EAM (force field) predicts that Fe2Ni (P-3m1) has a volume per atom of 10.9 Å^3/atom. GGA-PBEsol predicts that HfNbTi2Si4 (Pmmm) (-2% biaxial strain in the (001) plane) has a volume per atom of 14.9 Å^3/atom. DFT-LDA gives cubic perovskite BaTiO3 (at 4 GPa, started as Imma) a volume per atom of 12.0 Å^3/atom. As measured, BaTiO3 (Pm-3m) at ambient pressure has a volume of 12.86 Å³/atom (diffraction). MEAM (force field) gives CoCu (P-6m2) a volume per atom of 11.5 Å^3/atom. GGA-PBEsol predicts that GaAl4P4As (R3m) (at 4 GPa) has a volume per atom of 20.0 Å^3/atom. PBE+D3(BJ) gives TiZrS4 (P-3m1) a volume per atom of 19.9 Å^3/atom. PET-OMat-S (machine-learned potential) gives BiGa2AlP4 (Pm) a volume per atom of 23.2 Å^3/atom. PET-OMAD-S (machine-learned potential) predicts that TaGe (F-43m) (at 4 GPa) has a volume per atom of 23.1 Å^3/atom. DFT-LDA gives Sn5Ge3O8 (Cm) (at 1 GPa) a volume per atom of 15.3 Å^3/atom. MACE-MPA-0 (machine-learned potential) predicts that Co5Pd (P-3m1) has a volume per atom of 11.8 Å^3/atom. GFN1-xTB (tight binding) predicts that In3GaP4 (P3m1) (+1% uniaxial strain along [1-100]) has a volume per atom of 25.5 Å^3/atom. PET-OMAD-S (machine-learned potential) predicts that MoV2 (Fd-3m) has a volume per atom of 13.8 Å^3/atom.